{"compound": "Bi2MnFeO6", "space_group": "P21/c", "method": "PBE+U", "volume [Å³ per atom]": 12.5}
{"compound": "MoWSe4", "space_group": "No. 187", "system": "biaxial ε∥ = +3.6%, (0001) plane", "method": "GFN1-xTB (tight binding)", "volume [Å³ per atom]": 20.6}
{"compound": "Ga3InAs2Sb2", "space_group": "No. 6", "method": "GGA-PBE", "volume [Å³ per atom]": 28.5}
{"compound": "GePb3C3Sn", "space_group": "No. 6", "system": "biaxial ε∥ = +2%, (100) plane", "method": "GGA-PBE", "volume [Å³ per atom]": 22.7}
{"compound": "Ni2PrB2C", "space_group": "No. 139", "system": "biaxial ε∥ = +2.4%, (110) plane", "method": "GGA-PBEsol", "volume [Å³ per atom]": 11.2}
{"compound": "K3CsCl4", "space_group": "No. 221", "method": "PBE+D3", "remark": "doubtful", "volume [Å³ per atom]": 31.2}
{"compound": "Sn3CuO4", "space_group": "No. 99", "system": "at a pressure of 1 GPa", "method": "LDA", "volume [Å³ per atom]": 15.3}
{"compound": "In6Te2Se3S", "space_group": "No. 8", "method": "PBE+D3(BJ)", "volume [Å³ per atom]": 31.1}
{"compound": "Zn2CdS3", "space_group": "No. 156", "method": "GGA-PBEsol", "volume [Å³ per atom]": 20.9}
{"compound": "wurtzite InSb", "space_group": "P63mc", "system": "+1% biaxial strain in the (11-20) plane", "method": "MACE-MPA-0 (machine-learned potential)", "volume [Å³ per atom]": 36.5, "lab value": "unstrained InSb (F-43m): volume = 33.98 Å³/atom (diffraction)"}
{"compound": "GaInAl2O6", "space_group": "No. 187", "method": "PET-OMat-S (machine-learned potential)", "volume [Å³ per atom]": 11.2}
{"compound": "Al3SbAs2", "space_group": "No. 156", "system": "biaxial ε∥ = -3%, (0001) plane", "method": "GGA-PBE", "volume [Å³ per atom]": 24.5}
{"compound": "Cu2SSe", "space_group": "No. 156", "method": "rev-vdW-DF2", "volume [Å³ per atom]": 18.4}
{"compound": "AlCsSiO4", "space_group": "No. 5", "method": "GGA-PBEsol", "volume [Å³ per atom]": 16.3, "lab value": "AlCsSiO4 (Pna21): volume = 16.22 Å³/atom (diffraction)"}
{"compound": "InLaSTe", "space_group": "No. 160", "method": "MACE-MPA-0 (machine-learned potential)", "volume [Å³ per atom]": 33.6}
{"compound": "hafnium titanate", "space_group": "No. 164", "method": "GGA-PBEsol", "volume [Å³ per atom]": 27.1}